First-principles data

[GGA-PBEsol] tetragonal Li8Pd (I4/mmm, no. 139): volume = 17.1 Å³/atom
[r2SCAN+D3(BJ)] orthorhombic P (Pmna, no. 53) (remark: doubtful: it relaxed to a cell whose proportions differ from the given one's by over 8%): volume = 20.5 Å³/atom; vs expt.: P (Cmce): volume = 19.03 Å³/atom (293 K, diffraction)
[r²SCAN] monoclinic C3Mo4Ta2 (C2/m, no. 12): volume = 12.9 Å³/atom
[r²SCAN] tetragonal Ge2Ni3Pt (P4mm, no. 99): volume = 12.9 Å³/atom
[PBEsol+D3(BJ)] RbNa2Ag3P2 (R-3m): volume = 21.6 Å³/atom
[PET-OMAD-S (machine-learned potential)] tetragonal BP2Sc4 (I4/mmm, no. 139): volume = 18.1 Å³/atom
[SevenNet-l3i5 (machine-learned potential)] Ta5Nb (P-3m1), +0.75% uniaxial strain along [0001]: volume = 18.3 Å³/atom
[PET-OMat-S (machine-learned potential)] orthorhombic Ge4La2LiNi (Amm2, no. 38): volume = 20.1 Å³/atom
[CHGNet 0.3.0 (machine-learned potential)] IrAl2 (Fm-3m), +2% uniaxial strain along [111]: volume = 17.3 Å³/atom
[HSE] hexagonal SeSn2 (P6_3/mmc, no. 194): volume = 26.3 Å³/atom
[GGA-PBEsol] monoclinic AuIn5Ni3Sn3 (Cm, no. 8): volume = 20.3 Å³/atom
[PET-MAD-S 1.6 (machine-learned potential)] rhombohedral C13P2 (R-3m, no. 166): volume = 7.1 Å³/atom
[rev-vdW-DF2] CaNi2Sb2O4Se2 (I4/mmm), +1.2% uniaxial strain along [110]: volume = 16.5 Å³/atom
[MACE-MPA-0 (machine-learned potential)] tetragonal Al3CoPt2 (P4/mmm, no. 123): volume = 13.6 Å³/atom
[PET-OMAD-S+D3(BJ) (machine-learned potential)] alpha-tetrathiafulvalene (C6H4S4) (P21/c), +1% biaxial strain in the (001) plane: volume = 12.4 Å³/atom; vs expt.: unstrained C6H4S4 (P21/c): volume = 14.38 Å³/atom (290 K, diffraction)
[GGA-PBEsol] tetragonal AuNiPd6 (P4/mmm, no. 123), opposite spins on successive (110) layers: volume = 14.4 Å³/atom
[r²SCAN] rhombohedral In7Te10 (R32, no. 155), pressure: 6 GPa: volume = 31.4 Å³/atom; vs expt.: In7Te10 (R32) at ambient pressure: volume = 35.52 Å³/atom (diffraction)
[GGA-PBEsol] orthorhombic GeIr2Si3Ti4 (Imma, no. 74): volume = 14.6 Å³/atom
[BEEF-vdW] trigonal AuCuFrKTe2 (P3m1, no. 156): volume = 35.6 Å³/atom
[r²SCAN] Cu2Ga2STe3 (P1), P1 order with 50% unlike pairs: volume = 24.9 Å³/atom
[MACE-MPA-0 (machine-learned potential)] Cs2Cu2HfTe4 (C222): volume = 35.6 Å³/atom
[MS1] wurtzite BeO (P6_3mc, no. 186), ε_[1-100] = -3.6%, uniaxial: volume = 6.7 Å³/atom; vs expt.: unstrained BeO (P63mc): volume = 6.90 Å³/atom (diffraction)
[r²SCAN] monoclinic AgCl2F4FrSn (C2, no. 5): volume = 25.7 Å³/atom
[r²SCAN] NiAs-type MgTe, ε_[1-100] = +0.5%, uniaxial: volume = 26.3 Å³/atom; vs expt.: unstrained MgTe (P63mc): volume = 32.42 Å³/atom (diffraction)